Calculated properties

Calculations on trigonal Ba3Ga4O6(AsO4)2 (P321) with r²SCAN yield an E_form of -2.24 eV atom⁻¹. With r²SCAN, we obtain for monoclinic InRhO4 (P21/c) a ρ_calc of 6.69 g/cm3, an energy relative to competing phases of 132 meV atom⁻¹, a cohesion energy of 4.32 eV atom⁻¹ and a DOS(E_F) of 0.19 per eV per atom. Calculations on monoclinic AgZn2AlSe3S (Cm) with r2SCAN+rVV10 yield a cell volume per atom of 22.5 Å^3/atom. With r²SCAN, we obtain for trigonal AgMg2InO4 (P-3m1) a cell volume per atom of 13.2 Å^3/atom. With r2SCAN+rVV10, we obtain for triclinic Pd4Pt9Hg4Bi10 (P-1) an E_form of -0.21 eV atom⁻¹. With r²SCAN, we obtain for trigonal LuSc2P3 (P-3m1) a cell volume per atom of 19.5 Å^3/atom. With r²SCAN, we obtain for Sc3HfZrCN4 (P63mc) a cell volume per atom of 11.9 Å^3/atom. Calculations on monoclinic Mn2As2O7 (C2/c) with r2SCAN+U yield a modulus of rigidity (G) of 42 GPa and a Young modulus of 112 GPa. Calculations on the cubic WTeO6(1 0 0) surface (Pn-3) with r2SCAN+U+rVV10 yield an ionization potential (semilocal DFT) of 8.61 eV and a semi-local DFT electron affinity (EA) of 6.05 eV. Calculations on ScIr3Sn2 (P6/mmm) with r²SCAN yield a K_0 of 173 GPa. With r²SCAN, we obtain for orthorhombic Ni4GeP (Pnma) a cell volume per atom of 11.4 Å^3/atom. Calculations on tetragonal LiIn2AlSb2Te2 (P-421m) with r2SCAN+rVV10 yield an E_form of -0.49 eV atom⁻¹. With r²SCAN, we obtain for tetragonal GaZr2SiTe2 (P-4m2) a K_0 of 40 GPa. Calculations on monoclinic Bi3InS6 (P21/m) (anion: S) with r2SCAN+rVV10 yield a hydrolysis reaction energy ΔE for H2S generation of 0.04 eV per H₂O. With r²SCAN, we obtain for the monoclinic Y4Ga2O9(2 0 -1) surface (C2/m) an IP of 6.03 eV. With r2SCAN+rVV10, we obtain for orthorhombic KTi12Sn2Bi4Sb8 (Pmm2) a net magnetic moment μ of 0.00 μ_B/atom. Calculations on hcp Rh (P63/mmc) with r²SCAN yield a net magnetic moment μ of 0.00 μ_B/atom. With r²SCAN, we obtain for hexagonal Os2B3 (P63/mmc) a modulus of rigidity (G) of 227 GPa and a Young modulus of 558 GPa. With r²SCAN, we obtain for the tetragonal HfCo2Si2(1 0 3) surface (I4/mmm) (non-spin-polarized) a WF of 4.55 eV. Calculations on cubic TiNiSb (F-43m) with r²SCAN yield a cell volume per atom of 17.3 Å^3/atom. Experiment gives it a volume of 16.87 Å³/atom (diffraction). With r2SCAN+rVV10, we obtain for tetragonal SrN4 (I41/amd) a cell volume per atom of 18.3 Å^3/atom. With r²SCAN, we obtain for tetragonal Ta5Fe5Ru5Ga3Al2 (P4/nmm) an E_form of -0.46 eV atom⁻¹. With r²SCAN, we obtain for tetragonal Y5Pd2Au (I4/mcm) a K_0 of 71 GPa. Calculations on the tetragonal Cr3Si4(1 1 2) surface (I4/mmm) (non-spin-polarized) with r²SCAN yield a γ_surf of 2.24 J m-2. With HSE06, we obtain for NASICON-type NaTi2(AsO4)3 a computed E_g of 4.33 eV. With r²SCAN, we obtain for monoclinic Cs3Na2Ti8O18 (C2/m) a K_0 of 59 GPa. With r²SCAN, we obtain for the tetragonal Sc3Cu4Au(1 1 1) surface (P4/mmm) a γ_surf of 1.41 J m-2. Calculations on tetragonal Mn5GaSi (P4/nmm) with r²SCAN yield a modulus of rigidity (G) of 68 GPa and a Young modulus of 168 GPa. Calculations on rhombohedral PbGe51 (R3) with r2SCANh yield an E_form of 0.01 eV atom⁻¹. With r²SCAN, we obtain for tetragonal La3V2N6 (I4/mmm) a K_0 of 163 GPa. With r²SCAN, we obtain for rhombohedral KAlO2 (R-3m) (remark: with most of the surface rearranged) an area-weighted mean surface energy from the Wulff construction of 0.36 J m-2, a surface area fraction of the dominant form on the equilibrium crystal shape of 65 %, an ECS flatness of 1, a crystal elongation from the Wulff construction of 1.92, a Wadell sphericity of the Wulff polyhedron of 0.85 and an E_form (5 nm NP) of -2.563 eV atom⁻¹. Calculations on orthorhombic KAg2Au3 (Cmmm) with LDA yield a K_0 of 97 GPa.